C6H20Br2N2O2 (P-1): theory against experiment

Volume. Measurements give 9.42 Å³/atom (293 K, diffraction). Calculations give 8.8 Å³/atom with r2SCAN+rVV10.